DFT results

rhombohedral ordered Hf0.5Zr0.5NCl (R3m, No. 160), sheet, 1L nanosheet by PBE (remark: doubtful: it includes the strain energy of another functional's geometry) → formation energy -1.97 eV per atom
monoclinic ordered W0.5Mo0.5S1.5Se0.5 (Pm, No. 6), sheet, 1L nanosheet by vdW-DF-cx (remark: doubtful: it includes the strain energy of another functional's geometry) → formation energy -0.88 eV per atom
rhombohedral RbLaO2 (R-3m, No. 166) by PBE → formation energy -2.60 eV per atom
trigonal Li2FCl (P3m1, No. 156) by r2SCAN → formation energy -2.50 eV per atom
CdZn2O3 (Cmc21) by PBE → formation energy -1.26 eV per atom
YInGa4Sc2N8 (I-4m2) by MACE-MPA-0 (machine-learned potential) → formation energy -0.75 eV per atom
hexagonal carborundum (SiC) (P-6m2, No. 187), sheet, 1L nanosheet by rev-vdW-DF2 → formation energy 0.36 eV per atom
monoclinic BiSbSeSTe (P2/m, No. 10) by LDA → formation energy -0.21 eV per atom
cubic Cd2PbO4 (Fd-3m, No. 227) by LDA → formation energy -1.21 eV per atom
monoclinic Hf3S5Te (Cm, No. 8) by PBE+D3(BJ) → formation energy -1.54 eV per atom
AgAlSb4O12 (P2/m) by PBE (remark: doubtful: it includes the strain energy of another functional's geometry) → formation energy -1.28 eV per atom
beta-trisilicon tetranitride (P6_3/m, No. 176) by r2SCAN (remark: doubtful: it includes the strain energy of another functional's geometry) → formation energy -1.33 eV per atom [lab value: formation enthalpy -828 kJ/mol (powder, 298.15 K, fluorine combustion calorimetry)]
caesium silver bismuth bromide double perovskite by PBEsol → formation energy -1.26 eV per atom
trigonal ordered Mg0.25Zn0.75O (P3m1, No. 156) by PBEsol → formation energy -1.80 eV per atom
orthorhombic Li2MnFeAs2O8 (Pmc2_1, No. 26) by WC (remark: not the ground state; doubtful: it includes the strain energy of another functional's geometry) → formation energy -1.44 eV per atom
Zn2SSe (R3m) by PBEsol → formation energy -0.73 eV per atom
In2Al3As5 (Imm2) by PBEsol → formation energy -0.33 eV per atom
rhombohedral ordered Mg0.5Cd0.5SnO3 (R3, No. 146) by MACE-MPA-0 (machine-learned potential) → formation energy -1.91 eV per atom
CoAs2 (P21/c) by PBEsol → formation energy -0.39 eV per atom [lab value: formation enthalpy -92.1 kJ/mol, or -0.318 eV/atom]
cubic Fe3Sn (Fm-3m, No. 225) by SevenNet-0 (machine-learned potential) → formation energy 0.08 eV per atom
rhombohedral ordered Mg0.5Zn0.5SiO3 (R3, No. 146) by PBEsol → formation energy -2.58 eV per atom
monoclinic TaMoSe4 (Cm, No. 8), sheet, 1L nanosheet by rVV10 → formation energy -0.55 eV per atom
NbP (I41md) by MACE-MPA-0 (machine-learned potential) → formation energy -0.98 eV per atom
monoclinic ordered Sn0.5Ge0.5O2 (P2/c, No. 13) by PBE → formation energy -1.59 eV per atom
rhombohedral BiSbTe3 (R3m, No. 160) by r2SCAN+rVV10 (remark: doubtful: it includes the strain energy of another functional's geometry) → formation energy -0.20 eV per atom
TiVSi4 (F222) by PBE → formation energy -0.50 eV per atom
triclinic Hf4AgZnAl2Ga4 (P-1, No. 2) by PBEsol → formation energy -0.41 eV per atom
monoclinic Pt6CoNiSi8 (Cm, No. 8) by PBE (remark: doubtful: it includes the strain energy of another functional's geometry) → formation energy -0.63 eV per atom
triclinic BaCdAs2O7 (P-1, No. 2) by MACE-MPA-0 (machine-learned potential) → formation energy -1.83 eV per atom
tetragonal ordered InAs0.5P0.25Sb0.25 (I-4, No. 82) by PBE+D3(BJ) → formation energy -0.14 eV per atom
rhombohedral Sn2CGe (R3m, No. 160) by PBE (remark: doubtful: it includes the strain energy of another functional's geometry) → formation energy 0.66 eV per atom
monoclinic ordered MgSn2.5Ge0.5O4 (Pm, No. 6) by PBE (remark: doubtful: it includes the strain energy of another functional's geometry) → formation energy -1.49 eV per atom